Computed values

Task: estimate the PBE+D3(BJ) result for W$_{3}$MoTe$_{8}$ (Pm).
Answer: shortest distance from Te to its first shell of neighbours 2.706 Å and longest distance from Te to its first shell of neighbours 2.816 Å

Task: estimate the LDA result for HfCl$_{4}$ (P2/c).
Answer: volume 25 Å³/atom
As measured, it has a volume of 27.35 Å³/atom (diffraction).

Task: estimate the PBE result for TaO$_{2}$Br (P4/mmm).
Answer: volume 20 Å³/atom

Q: What does SevenNet-0 (machine-learned potential) give for La$_{2}$PtPdBi$_{2}$ (R3m)?
A: The lowest optical phonon at the zone centre (negative if imaginary) is 46.51 cm⁻¹.

Task: estimate the PBEsol result for cubic PbTiO$_{3}$.
Answer: hole mass (harmonic mean over directions) 0.414 m_e, shear modulus (Hill average) 98.80 GPa, Young's modulus (Hill average) 252.6 GPa, elastic constant C11 318.2 GPa and elastic constant C12 126.0 GPa
Experimentally, it has a C11 of 234 GPa (cubic paraelectric, 783 K). Experimentally, PbTiO3 (P4mm) has a Young's modulus of 81 GPa (298 K).

Task: estimate the PBE result for a sheet of TaWTe$_{4}$.
Answer: mean distance to the nearest neighbour 2.754 Å, height between the outermost atoms 3.808 Å, lattice constant a 3.606 Å, lattice constant b 6.248 Å and mean distance from the Te site to its 3 nearest neighbours 2.777 Å

Task: estimate the r²SCANh result for half-Heusler ScPtSb.
Answer: calculated band gap 1.1 eV

Task: estimate the r2SCAN result for La$_{3}$Pd$_{3}$As$_{4}$ (I$\bar{4}$3d).
Answer: formation energy -1.1 eV/atom